Within sX-LDA, InZnLaCa (F-43m) is found to have a theoretical bandgap of 0.00 eV. Co2Ge (Fm-3m) was studied in DFT-PBEsol, where its theoretical bandgap equals 0.00 eV. When Co2Ge (hexagonal, P63/mmc) is measured, the band gap is 0 eV (metallic, no gap). Within hybrid DFT (HSE06), In2Sc3YN6 (P3m1) (ε_biax = +3% in the (10-10) plane) is found to have a theoretical bandgap of 1.39 eV. Within HSE06+D3(BJ), TiTe3 (Cmcm) is found to have a theoretical bandgap of 0.00 eV. Within DFT-PBEsol, SnIn2ZnSb4 (I-42m) is found to have a theoretical bandgap of 0.00 eV. Within DFT-PBEsol, CdNa2Se2 (P3m1) is found to have a theoretical bandgap of 0.52 eV. Ni6NbGe (P-6m2) was studied in SCAN+rVV10, where its theoretical bandgap equals 0.00 eV. Within hybrid DFT (HSE06), Li2O (P42/mnm) (ε_biax = -1.2% in the (110) plane) is found to have a theoretical bandgap of 5.16 eV. In experiments on unstrained Li2O (Fm-3m), the optical gap is 6.6 eV (optical absorption). In2La6NO (Fm-3m) (at the lattice parameters of La6Al2NO) was studied in DFT (r2SCAN), where its theoretical bandgap equals 0.00 eV. PtSn2S3Te3 (P3m1) was studied in r²SCAN-L, where its theoretical bandgap equals 0.00 eV. Within hybrid DFT (HSE06), CaPbSe2 (P4/mmm) (on the lattice of SrPbSe2) is found to have a theoretical bandgap of 1.33 eV. Within MS1, Sc3InAlN5 (R3m) is found to have a theoretical bandgap of 1.36 eV. Within SOGGA11, GaSr (C2/m) is found to have a theoretical bandgap of 0.00 eV. Within DFT-PBEsol, Sn2HgPb3Te6 (Amm2) is found to have a theoretical bandgap of 0.00 eV. Within LDA+SOC, PbV2 (I4/mmm) is found to have a theoretical bandgap of 0.00 eV. Within TASK, BiAlO3 (R-3) is found to have a theoretical bandgap of 4.59 eV. CNb2 (P-3m1) was studied in hybrid DFT (HSE06), where its theoretical bandgap equals 0.00 eV. Experiment gives NbC0.5 (alloy, orthorhombic) a band gap of 0 eV (a metal, no gap). Sc3Pd2Au (P4/mmm) was studied in DFT-PBEsol, where its theoretical bandgap equals 0.00 eV. Within WC, Au4PdIn (C2/m) is found to have a theoretical bandgap of 0.00 eV. Within hybrid DFT (HSE06), CsCl-type FeSi (ε_biax = -1% in the (110) plane) is found to have a theoretical bandgap of 0.00 eV. In the lab, FeSi (cubic) shows a band gap of 0.06 eV (approximate, at or below 100 K; gap disappears on warming). BaSrSe2O8 (R-3) was studied in MS-PBEl, where its theoretical bandgap equals 4.35 eV. Ga2Mg2Se5 (P-3m1) was studied in HSE06+D3(BJ), where its theoretical bandgap equals 1.46 eV. Ga2Na6As3P (Cm) was studied in DFT (LDA) (remark: doubtful: it relaxed to a cell whose proportions differ from the given one's by over 8%), where its theoretical bandgap equals 0.78 eV. Within r²SCAN0, chalcopyrite MgGeAs2 is found to have a theoretical bandgap of 2.53 eV.